Simulation summary

* AlTa4C3 (space group P6_3/mmc, hexagonal): PBE+D3 a 3.078 Å, lattice parameter c 24.473 Å [experiment: a = 3.1, c = 24.1 Å (α)]
* Re2P (space group Pnma, orthorhombic): optB88-vdW C33 479 GPa, C44 194 GPa, C66 168 GPa
* YbTe (space group Fm-3m): revTPSS a 6.187 Å [experiment: a = 6.34 Å (NaCl type)]
* 1T-NiTe2 (space group P-3m1): LAK volume 26.2 Å^3/atom [experiment: volume 22.94 Å³/atom (diffraction)]
* A15 AuTi3: PBE+D3 a 5.031 Å [experiment: a = 5.096 Å (A15, X-ray diffraction)]
* NaBa4Sb3O12 (space group Im-3m): revPBE ε_inf 4.41
* ZnSm2BaO5 (space group Pnma, orthorhombic): r2SCANh ε_inf 4.12
* rock-salt CaS (space group Fm-3m): r2SCAN+D3 total (electronic + ionic) dielectric constant 10.5 [experiment: static permittivity 9.3]